Computed values

PET-MAD-S 1.6+D3(BJ) (machine-learned potential) predicts that HgCaBaP2 (No. 1) (P1-ordered, unlike-pair fraction 57%) has a mean atomic volume of 26.3 Å3/atom. rev-vdW-DF2 gives MnO4 (No. 10) (spins antiparallel between neighbouring (001) planes) a mean atomic volume of 10.4 Å3/atom. PET-OMat-S (machine-learned potential) gives SnLiH (No. 11) a mean atomic volume of 17.0 Å3/atom. optB86b-vdW gives Sn2Zr3HfAs2 (No. 156) a mean atomic volume of 22.0 Å3/atom. PET-OMat-S (machine-learned potential) gives SnHgAgLiS3Te (No. 9) a mean atomic volume of 26.7 Å3/atom. HSE06+D3(BJ) predicts that Re2Mo2S5TeSe2 (No. 6) (under uniaxial strain of +1% in the [100] direction) has a mean atomic volume of 17.9 Å3/atom. Experiment gives unstrained V2ZnO6 (C2) a volume of 11.07 Å³/atom (diffraction). DFT-PBEsol gives V2ZnO6 (No. 5) (under uniaxial strain of -3% in the [100] direction) a mean atomic volume of 12.3 Å3/atom. DFT-r2SCAN gives Ag2CuF4 (Cmce) (+1% biaxial strain in the (001) plane) a mean atomic volume of 15.5 Å3/atom. DFT-r2SCAN predicts that WTiO4 (No. 12) has a mean atomic volume of 12.3 Å3/atom. PET-OMat-S (machine-learned potential) predicts that Zn3Mg3S4Te2 (No. 156) has a mean atomic volume of 24.9 Å3/atom. MS-B86bl predicts that Co2Al3 (P63/mmc) (at 6 GPa) has a mean atomic volume of 13.9 Å3/atom. PET-OMat-S (machine-learned potential) gives inverse Heusler Ti2FeGa (F-43m) (+2.4% uniaxial strain along [111]) a mean atomic volume of 14.4 Å3/atom. PBEsol+SOC gives Bi2UO6 (No. 164) (under biaxial strain of +1% in the (0001) plane) a mean atomic volume of 13.9 Å3/atom. PBEsol+D3 predicts that C14H10P2 (P21/c) has a mean atomic volume of 10.1 Å3/atom. DFT-PBEsol gives B2 AlIr (under uniaxial strain of +1% in the [110] direction) a mean atomic volume of 13.4 Å3/atom. In the lab, TlCs3F6 (I4/mmm) shows a volume of 22.22 Å³/atom (diffraction). DFT-PBEsol gives TlCs3F6 (No. 139) a mean atomic volume of 24.3 Å3/atom. GFN1-xTB (tight binding) predicts that Al2GaAs3 (No. 156) (under biaxial strain of +2.4% in the (0001) plane) has a mean atomic volume of 23.2 Å3/atom. DFT-r2SCAN gives In3AuSc2 (No. 156) a mean atomic volume of 22.3 Å3/atom. rVV10 gives CSe2 (No. 136) a mean atomic volume of 29.1 Å3/atom. rev-vdW-DF2 predicts that ReHfSnS6 (No. 156) has a mean atomic volume of 20.8 Å3/atom. DFT-r2SCAN predicts that In2Se (No. 42) (pressure: 1.5 GPa) has a mean atomic volume of 26.4 Å3/atom. rMS-RPBEl predicts that PtMn3 (No. 221) (remark: not the ground state; doubtful) has a mean atomic volume of 12.1 Å3/atom. DFT (LDA) predicts that In2Sb2Se3Te3 (No. 10) has a mean atomic volume of 27.5 Å3/atom. SevenNet-l3i5+D3(BJ) (machine-learned potential) predicts that C2HgN2Se2 (No. 12) (remark: doubtful: it relaxed to a cell whose proportions differ from the given one's by over 8%) has a mean atomic volume of 21.2 Å3/atom. HISS predicts that VZr2Hf3N6 (No. 156) has a mean atomic volume of 11.2 Å3/atom. DFT-HSE06 gives MgAg2SiSeTe3 (No. 8) a mean atomic volume of 29.8 Å3/atom. DFT-r2SCAN predicts that Al5RuTi (No. 123) (under biaxial strain of -2% in the (001) plane) has a mean atomic volume of 15.6 Å3/atom. When unstrained TaSe2 (P63mc) is measured, the volume is 21.75 Å³/atom (diffraction). rev-vdW-DF2 gives 4Hc-TaSe2 (P63mc) (+0.5% biaxial strain in the (0001) plane) a mean atomic volume of 22.1 Å3/atom. PET-MAD-S 1.6 (machine-learned potential) predicts that Hg2Cd2SeTe3 (No. 166) has a mean atomic volume of 27.2 Å3/atom. DFT-r2SCAN gives CuAuPt4Co2 (No. 99) a mean atomic volume of 14.1 Å3/atom. DFT-r2SCAN gives WTa2Hf3N6 (No. 156) (under uniaxial strain of -3% in the [11-20] direction) a mean atomic volume of 10.8 Å3/atom. DFT-PBEsol predicts that PuAl3 (R-3m) (+2.4% uniaxial strain along [11-20]) (remark: not the ground state) has a mean atomic volume of 18.9 Å3/atom.